Calculations on Ba2CuNiO4 (C2/m) (-2% biaxial strain in the (001) plane) with r²SCAN+rVV10 yield a maximum site-projected spin moment of 0.561 μ_B, a strain-induced change in total energy of 8.339 meV atom⁻¹ and an average in-plane stress (tensile positive) of -4.429 GPa.
Calculations on LaOBr (P4/nmm) (at 0.5 GPa) with DFT (PBEsol) yield a calculated Eg (direct) of 3.603 eV. When LaOBr (P4/nmm) at ambient pressure is measured, the optical gap is 5.35 eV (powder, diffuse reflectance edge).
With DFT (r2SCAN), we obtain for TiMnRhPb (F-43m) a N(E) within ~0.2 eV of EF of 0.159 states/eV per atom and a mean magnitude of the group velocity on the Fermi surface of 1.698 10⁵ m/s.
Calculations on Cd2SO (P-4m2, no. 115) with DFT (PBEsol) (remark: doubtful: the cell and its end members may not have kept one structure) yield a CdS–CdO mixing energy (F-43m endmembers as reference) of 52.61 meV atom⁻¹.
Calculations on titanite-type CaGe2O5 (C2/c) (+1% biaxial strain in the (001) plane) with DFT (PBEsol) yield a strain-induced change in total energy of 1.730 meV atom⁻¹ and an average in-plane stress (tensile positive) of 2.388 GPa.
With DFT (r2SCAN), we obtain for Sn2SiGe2 (R3m) a wavenumber of the lowest-lying optical phonon at the Brillouin zone centre (negative if imaginary) of 33.12 cm-1.
Calculations on Mg3Y3Zn2Al (P-62m) with SCAN yield a calculated band-gap energy of 0.0 eV.
Calculations on CaZn3S2Se2 (R3m, no. 160) with DFT (PBEsol) yield a hole effective mass (harmonic mean over directions) of 0.601 m₀.
With BEEF-vdW, we obtain for Nb10SnPb (C2/m, no. 12) (-2.25% uniaxial strain parallel to [100]) an average volume per atom of 19 Å3/atom.
With DFT (PBEsol), we obtain for Sn5SSeTe3 (Cm) (remark: doubtful) a mean nearest-neighbor separation of 2.975 Å.
With SOGGA11, we obtain for InPtPd2 (P4/mmm, no. 123) a N(E) within ~0.2 eV of EF of 0.829 states/eV per atom, a mean magnitude of the group velocity on the Fermi surface of 3.548 10⁵ m/s, a GH of 50.69 GPa, an aggregate Young's modulus Y (VRH) of 137.7 GPa, a second-order elastic constant C11 of 206.6 GPa and a second-order elastic constant C12 of 139.6 GPa.
With HISS, we obtain for Zr2MgIn (Pmmm) a calculated band-gap energy of 0.0 eV.